DFT results

Within r2SCAN, CoCuAl₂ (Cmme) is found to have a V/N of 12 A^3/atom.

TaPd₆Cu₅ (Cmmm) was studied in PET-OMAD-S (machine-learned potential), where its V/N equals 13 A^3/atom.

Cs2AuCuTeSe (P1) was studied in PET-OMAD-S (machine-learned potential), where its V/N equals 39 A^3/atom.

Rh3InGaS2 (R-3m) was studied in HSE06, where its V/N equals 17 A^3/atom.

Within r2SCAN, FeIr₂ (C2/m) (remark: not the ground state; doubtful) is found to have a V/N of 14 A^3/atom.

Within PET-OMat-S (machine-learned potential), cubic ZnTe is found to have a V/N of 30 A^3/atom. In the lab, it shows a volume of 28.22 Å³/atom (diffraction).

Within r²SCAN+D3(BJ), Nb₂WS₆ (C2/m) is found to have a V/N of 19 A^3/atom.

Within r2SCAN, Zr₃Fe₂Cu (P4/mmm) is found to have a V/N of 16 A^3/atom.